We ran HSE on trigonal ordered Ga0.5Al0.5N [#156] and found that its calculated direct band gap is 4.227 eV.

We ran r²SCAN on Sc2NbSbO8 [Cm] and found that its calculated direct band gap is 4.161 eV.

Measurements on GaInO3 (C2/m) find a band gap of 3.3 eV (β-Ga2O3 type, approximate). We ran r²SCAN on monoclinic GaInO3 [#12] and found that its calculated direct band gap is 1.859 eV.

Experimentally, ZnS (sphalerite, F-43m) has a band gap of 3.6 eV (at Γ). When trigonal ZnS [#156] is calculated with HSE06@PBE, the calculated direct band gap is 3.170 eV.

When unstrained ZrO2 (monoclinic, P21/c) is measured, the smallest direct gap is 5.3 eV (electron energy loss spectroscopy). When anatase-type ZrO2 (-0.75% uniaxial strain along [001]) is calculated with PBE0@PBE, the calculated direct band gap is 6.823 eV.

When tetragonal ordered Zn0.2Hg0.8S [#119] is calculated with B3LYP, the calculated direct band gap is 1.022 eV.

We ran PBE0@PBE on orthorhombic PtK2SeS [#47] (-2.4% biaxial strain in the (001) plane, other dimensions held) and found that its calculated direct band gap is 3.392 eV.

When hexagonal Li8SiO6 [#185] (+1.5% shear strain between [11-20] and [1-100]) is calculated with revTPSS, the calculated direct band gap is 4.660 eV.